| Compound | Symmetry | System | Theory | Remark | Result | experiment |
|---|---|---|---|---|---|---|
| Co3Ge4 | C2/m | - | DFT-HSE06 | - | E_f 0.13 eV/atom | - |
| Sc4AuGa3 | No. 123 | neutral Sc_Ga (site 1 of 2), 32-atom supercell, elemental reference states | OFR2 | doubtful: it includes the strain energy of another functional's geometry | ΔEf 1.05 eV | - |
| cotunnite-type SnCl2 | - | - | r²SCAN+rVV10 | - | a 7.801 Å; unit-cell parameter b 4.326 Å; unit-cell edge length c 9.266 Å | a = 7.793, b = 4.43, c = 9.207 Å (diffraction, on the paper's own axes) |
| La2Rh3Ge | No. 166 | - | DFT-r2SCAN | - | density of states within about 0.4 eV of the Fermi energy 0.494 states/eV per atom | - |
| Mn4AlFeCo2C8 | No. 5 | - | DFT-HSE06 | - | density of states within about 0.4 eV of the Fermi energy 0.260 states/eV per atom; spin polarization near EF 22.55 % | - |
| TaPt2Se3Te3 | No. 8 | - | OFR2 | - | theoretical band gap Eg 0.00 eV | - |
| BaSr2Ti3O9 | No. 123 | neutral Va_Sr, 30-atom supercell | DFT-r2SCAN | - | total spin moment ms of the cell 1.997 μB; largest atomic spin magnetic moment 0.169 μB | - |
| TiMn2O6 | No. 162 | - | PBEsol+SOC | not the ground state | largest atomic spin magnetic moment 2.643 μB; maximum on-site orbital magnetic moment (absolute value) 0.020 μB | - |
| SrCaMgP2 | - | slab model of the (110) surface, ≈8-Å-thick layer with the outermost Ca substituted by Hg, indices in the ordered crystal's lattice basis | DFT-HSE06 | - | valence band maximum below the vacuum level 4.20 eV | - |
| YScZn6 | No. 123 | - | MS1 | - | density of states within about 0.4 eV of the Fermi energy 0.284 states/eV per atom | - |
| CdGe2O5 | No. 2 | - | DFT-HSE06 | - | theoretical minimum vertical band gap 3.751 eV | - |
| Zr2N2O | I4/mmm | (100) surface, 8.0 Å film | SevenNet-l3i5 (machine-learned potential) | - | specific surface energy 0.88 J/m2 | - |
| Fe5Pt3 | No. 65 | - | r²SCAN+rVV10 | - | density of states within about 0.4 eV of the Fermi energy 0.654 states/eV per atom; spin polarization near EF -59.38 %; largest atomic spin magnetic moment 3.192 μB | - |
| Nb2Sn3S10 | No. 12 | freestanding sheet, 1 monolayer | DFT-r2SCAN | - | CBM depth below vacuum 5.68 eV | - |
| Be12Fe | I4/mmm | Cu substituting for Fe, 1 in 4 | DFT-PBEsol | - | density of states within about 0.4 eV of the Fermi energy 0.173 states/eV per atom | - |
| Sn2HfSiO6 | No. 146 | freestanding sheet, 4-layer | DFT-HSE06 | doubtful | valence band maximum below the vacuum level 4.85 eV | - |
| Li2HfBr6 | P-31m | - | SevenNet-0+D3(BJ) (machine-learned potential) | - | E_f -1.74 eV/atom | - |
| Al6PAsSb4 | No. 1 | C_P, 1-in-4 replacement | DFT-r2SCAN | - | theoretical widest DOS gap near the Fermi level EF 0.922 eV; theoretical occupied-unoccupied gap 0.000 eV | - |
| HfCo6Zn5 | - | (010) film, about 12 Å thick ({110} on the underlying cubic axes), with Li for the outermost Zn | N12 | - | electron work function 2.80 eV | - |
| SrRu2IrGa4 | No. 166 | neutral Sr_i, 32-atom supercell, elemental reference states | rev-vdW-DF2 | doubtful: it includes the strain energy of another functional's geometry | ΔEf 3.75 eV | - |
| Mo2CoNi | No. 139 | - | SCAN+rVV10 | - | magnetization M 0.25 μ_B/atom | - |
| rock salt LuS | - | - | vdW-DF-cx | - | compression modulus 111 GPa | - |
| Na2Cu2ZrS4 (010) surface | No. 12 | 7.4 Å thick film | AM05 | doubtful: it includes the strain energy of another functional's geometry | specific surface energy 0.69 J/m2 | - |
| LiAuH2 (11-20) surface | No. 166 | 7.8 Å thick film | HSE12 | doubtful: the k-points may have missed a band edge, or a crossing of bands | theoretical minimum vertical band gap 2.541 eV | - |
| TiHfNbC3 | I4mm | - | DFT-PBEsol | - | density of states within about 0.2 eV of the Fermi energy 0.263 states/eV per atom | - |
| CaCu2Al (11-20) surface | No. 160 | 6.3 Å thick film | HSE12s | - | electron work function 3.46 eV | - |
| NaCl-type BaO | - | Zr_Ba, 1-in-16 replacement | DFT-PBEsol | - | substitution energy E_sub -0.38 eV | - |
| Sr2CaNAs | No. 74 | S_As, 1-in-6 replacement | DFT-PBEsol | doubtful | total spin moment ms of the cell 0.084 μB; largest atomic spin magnetic moment 0.002 μB | - |
| BaAs2 | Pc | Pb substituting for As (site 4 of 6), 1 in 24 | r²SCAN+rVV10 | - | total spin moment ms of the cell 1 μB; largest atomic spin magnetic moment 0.168 μB | - |
| MgZr2In | I4/mmm | (100) surface, 6.5 Å film | DFT-r2SCAN | - | specific surface energy 1.47 J/m2 | - |
| CdHgZn3Te5 (010) surface | No. 8 | 4.4 Å thick film | PBEsol+D3(BJ) | - | theoretical band gap Eg 2.15 eV | - |
| Rb2CrCl4 (100) surface | No. 139 | 5.0 Å thick film | DFT-r2SCAN | - | specific surface energy 0.19 J/m2 | - |